{"formula": "monoclinic La2BiSbO8", "sg": "C2", "xc": "DFT-PBEsol", "median of the energy distribution of optical transitions [eV]": 7.254, "excess enthalpy over a mechanical mixture of C2/c LaBiO4 and C2/c LaSbO4 [meV/atom]": 5.662}
{"formula": "cubic CeO2", "xc": "DFT (r2SCAN)", "lattice parameter a [Å]": 5.435, "calculated density [g/cm^3]": 7.120, "mean NN distance [Å]": 2.353, "average distance between O and its 4 nearest neighbours [Å]": 2.353, "observed": "a = 5.41 Å (fluorite, X-ray diffraction), density = 7.216 g/cm³ (fluorite, 299 K, X-ray density)"}
{"formula": "CrB-type TaB", "xc": "SCAN", "DOS within ~0.4 eV of EF [states/eV per atom]": 0.200}
{"formula": "Mg3Pd", "case": "film with its surfaces parallel to the (11-20) planes, about 12 Å thick, with Au for the outermost Mg", "xc": "hybrid DFT (HSE06)", "WF [eV]": 4.47}
{"formula": "monoclinic Pt3Si(110)", "case": "4.5 Å film", "xc": "hybrid DFT (HSE06)", "calculated electronic band gap [eV]": 0.00}
{"formula": "trigonal Hf2TiV2S10", "sg": "P-3m1", "case": "neutral Ti_V defect, 45-atom cell", "xc": "MVS", "DOS within ~0.4 eV of EF [states/eV per atom]": 0.284, "spin polarization near the Fermi level [%]": 83.40, "total magnetic moment per cell [Bohr magnetons]": 5.001, "maximum local spin moment [Bohr magnetons]": 1.250}
{"formula": "tetragonal AgAl6", "sg": "I4/mmm", "case": "neutral V_Al defect (site 3 of 3), 35-atom cell, Ag-rich", "xc": "optB88-vdW", "remark": "doubtful: it includes the strain energy of another functional's geometry", "energy of formation [eV]": 0.29}
{"formula": "tetragonal BaPt2As2", "sg": "I4/mmm", "xc": "MACE-MPA-0 (machine-learned potential)", "min. optical phonon freq. at Γ (imag. as negative) [cm⁻¹]": 44.17}
{"formula": "Ca3W2N6", "case": "(101) film, about 8 Å thick (on the ordered crystal's own axes), with P for the outermost N", "xc": "DFT (r2SCAN)", "calculated minimum vertical band gap [eV]": 1.004}
{"formula": "In4Al3GaN2As6", "sg": "Cm", "xc": "PET-OMat-S (machine-learned potential)", "cell volume per atom [A^3/atom]": 22.5}
{"formula": "orthorhombic ZnGaNS", "sg": "Pmc21", "xc": "SevenNet-l3i5 (machine-learned potential)", "cell volume per atom [A^3/atom]": 15.5}
{"formula": "orthorhombic Sn3CuO4", "sg": "Amm2", "case": "ultrathin sheet, 1 layer", "xc": "DFT (LDA)", "cleaving energy [J/m²]": 0.42}
{"formula": "monoclinic Ca6SSe3Te2", "sg": "C2/m", "xc": "hybrid DFT (HSE06)", "lattice parameter a [Å]": 18.68, "lattice constant b [Å]": 4.277, "c-axis lattice parameter [Å]": 8.588, "calculated density [g/cm^3]": 3.803, "mean NN distance [Å]": 2.965, "interaxial angle β in the conventional cell [deg]": 103.3}
{"formula": "C14 ZrV2", "xc": "HSE12s", "calculated electronic band gap [eV]": 0.00, "observed": "ZrV2 (Fd-3m): band gap = 0 eV (a metal, no gap)"}
{"formula": "hexagonal Pd3Ag(0001)", "sg": "P63/mmc", "case": "9.1 Å film", "xc": "MACE-MPA-0 (machine-learned potential)", "surface energy σ [J/m²]": 1.15}
{"formula": "Be2Zn4TeSe5", "sg": "Cm", "xc": "PBE0+SOC", "calculated electronic band gap [eV]": 2.75}
{"formula": "hexagonal MnCoGe", "sg": "P63/mmc", "xc": "optPBE-vdW", "DOS within ~0.4 eV of EF [states/eV per atom]": 0.792, "spin polarization near the Fermi level [%]": -12.20, "maximum local spin moment [Bohr magnetons]": 2.469, "observed": "ordered moment = 2.4 μB (hexagonal Ni2In-type, for Mn, NMR)"}
{"formula": "monoclinic K2HSBr(010)", "sg": "P21/m", "case": "14.4 Å film", "xc": "mBEEF", "remark": "doubtful: it includes the strain energy of another functional's geometry", "surface energy σ [J/m²]": 0.26}
{"formula": "tetragonal Sc5ZrIn4", "sg": "P4/mmm", "case": "neutral V_Sc defect (site 2 of 3), 40-atom cell", "xc": "DFT (r2SCAN)", "DOS within ~0.4 eV of EF [states/eV per atom]": 0.784}
{"formula": "orthorhombic CaLaNiCu", "sg": "Amm2", "xc": "optPBE-vdW", "calculated electronic band gap [eV]": 0.00}
{"formula": "HfCuSi2", "case": "film with its surfaces parallel to the (100) planes, about 7 Å thick, with Au for the outermost Cu", "xc": "hybrid DFT (HSE06)", "calculated electronic band gap [eV]": 0.00}
{"formula": "monoclinic Sb3Te2Se2(110)", "sg": "C2/m", "case": "12.2 Å film", "xc": "hybrid DFT (HSE06)", "remark": "doubtful: it includes the strain energy of another functional's geometry", "surface energy σ [J/m²]": 0.12}
{"formula": "Sr4Sb3", "sg": "I-43d", "case": "neutral Sb-on-Sr antisite, 28-atom cell", "xc": "DFT (LDA)", "DOS within ~0.4 eV of EF [states/eV per atom]": 0.579}
{"formula": "monoclinic ordered Mg0.25Cd0.25Zn0.5Te", "sg": "Pm", "case": "neutral Zn_Cd defect, 32-atom cell", "xc": "DFT (r2SCAN)", "average outward relaxation of the first-neighbor shell around the defect [Å]": -0.147, "maximum host-atom displacement [Å]": 0.158}